Simulation summary

Within r2SCAN, TiAu3 (#221) (remark: doubtful) is found to have a maximum spin magnetic moment on a single atom of 1.451 Bohr magnetons.
Within PET-MAD-S 1.6 (machine-learned potential), Y2CS (#194) is found to have a lowest optical phonon frequency at Γ (imaginary shown as negative) of 70.15 1/cm.
VCo (#10) was studied in vdW-DF3-opt1, where its mean density of states in a window of roughly ±0.4 eV centred on EF equals 0.966 states/eV per atom.
LiAuH2 (#166) was studied in WC (remark: doubtful: the gap is so narrow that the bands may be crossed or inverted), where its theoretical band gap equals 0.1 eV.
Within r2SCAN+D4, CsKAuP (#11) (at 2 GPa) is found to have a lowest optical phonon frequency at Γ (imaginary shown as negative) of 42.60 1/cm.
Hf3TiBi2P2 (P3m1) was studied in SevenNet-l3i5 (machine-learned potential), where its second-order elastic constant C44 equals 66.38 GPa, its isotropic Poisson ratio (VRH) equals 0.310, its speed of sound (longitudinal, polycrystalline) equals 3.921 km/s, its transverse elastic wave velocity in the polycrystal equals 2.058 km/s and its ΘD (elastic) equals 247.9 K.
Sr4SbPBr2 (I-4m2) (at 2 GPa) was studied in PBEsol (remark: doubtful), where its static εr equals 14.
BaPt4Cd (#216) (+2% biaxial strain parallel to (001)) was studied in r2SCAN+SOC, where its mean density of states in a window of roughly ±0.2 eV centred on EF equals 0.755 states/eV per atom, its total energy per atom referenced to zero strain equals 7.083 meV per atom and its ⟨σ∥⟩ (tension positive) equals 2.689 GPa.
BaSrTe2 (#160) was studied in PET-MAD-S 1.6 (machine-learned potential), where its bulk elastic modulus equals 32 GPa.
LaLuCu2O2Se2 (#99) was studied in PBEsol+U (remark: without LO-TO splitting), where its highest-frequency Γ mode without LO–TO splitting equals 489 1/cm.
Within vdW-DF2, PbSnSeTe (C2/m) is found to have a mean atomic volume of 35 Å3/atom.
Within rVV10, ZrNb3S8 (P-3m1) is found to have a mean atomic volume of 21 Å3/atom.
chalcopyrite MgSiN2 (I-42d) (+1.5% uniaxial strain along [110]) was studied in PET-OMat-S (machine-learned potential), where its total energy per atom referenced to zero strain equals 1.541 meV per atom and its σ_uniaxial (tensile > 0) equals 2.953 GPa.
TiZr3Nb2N6 (#187) was studied in PET-MAD-S 1.6 (machine-learned potential), where its heat of formation equals -1.7 eV atom⁻¹.
K2ScTlI6 (#146) was studied in PBEsol (remark: without LO-TO splitting), where its highest-frequency Γ mode without LO–TO splitting equals 191 1/cm.
Within LDA, TiVMoRu (#216) is found to have a heat of formation of -0.4 eV atom⁻¹.
Within HSE06, TiPt2Al (#225) is found to have a theoretical band gap of 0.0 eV.
Within PET-OMAD-S (machine-learned potential), rhombohedral BaTiO3 (at 8 GPa) is found to have a mean atomic volume of 12 Å3/atom. Experimentally, BaTiO3 (R3m) at ambient pressure has a volume of 12.83 Å³/atom (diffraction).
Within r2SCAN, TiO2(B) (C2/m) (+1.5% uniaxial strain along [001], other dimensions held) is found to have a static εr of 31. Measurements on unstrained TiO2 (rutile, P42/mnm) find a static permittivity of 173 (single crystal, along the principal crystal axis).
LaRuGe (P4/nmm) was studied in vdW-DF3-opt1, where its mean density of states in a window of roughly ±0.2 eV centred on EF equals 0.763 states/eV per atom.
Within PBEsol, SrPdO3 (#63) is found to have a mean atomic volume of 12 Å3/atom.
Within r2SCAN, Cu2AlBSe4 (#82) (under uniaxial strain of -3% in the [001] direction) is found to have a theoretical band gap of 1.8 eV.
Ta2CB (P-3m1) was studied in HSEsol+SOC, where its mean atomic volume equals 12 Å3/atom.
Cs5HBr3F (Cm) was studied in HSE06, where its theoretical lowest direct band-gap energy E_dir equals 4.184 eV.